First-principles data

MgGeP2 (magnesium germanium phosphide) (space group I-42d), on the lattice of MgSiP2 by LDA → electron effective mass 0.35 electron masses
ordered Ta0.5Nb0.5C (space group P4/mmm) by PET-MAD-S 1.6 (machine-learned potential) → bulk modulus 235 GPa
CsNiAs2Te7 (space group C2) by MACE-MPA-0 (machine-learned potential) (remark: doubtful: it relaxed to a cell whose proportions differ from the given one's by over 8%; without LO-TO splitting) → highest zone-center phonon 176 cm⁻¹
MgCd2S2Se (space group P3m1) by PBEsol → shear modulus (Hill average) 16.60 GPa, Young's modulus (Hill average) 45.35 GPa, elastic constant C11 84.48 GPa, elastic constant C12 45.07 GPa, elastic constant C13 39.72 GPa
ordered W0.25Mo0.75S2 (space group Pm) by rev-vdW-DF2 → density of states within about 0.4 eV of the Fermi level 0.318 states/eV per atom
Al5B2As7 (space group R3m) by r2SCAN → formation energy -0.3 eV per atom
GaTe (gallium(II) telluride) (space group P63/mmc), on the lattice of GaSe by PBE+D3(BJ) → bulk modulus 71 GPa; vs measured: GaTe (C2/m): bulk modulus = 30 GPa (lattice constants under pressure)
CsCl-type HfPt by MACE-MPA-0 (machine-learned potential) → shear modulus (Hill average) 32.12 GPa, Young's modulus (Hill average) 90.68 GPa, elastic constant C11 191.8 GPa, elastic constant C12 160.8 GPa, elastic constant C44 52.09 GPa, Poisson's ratio (Hill average) 0.412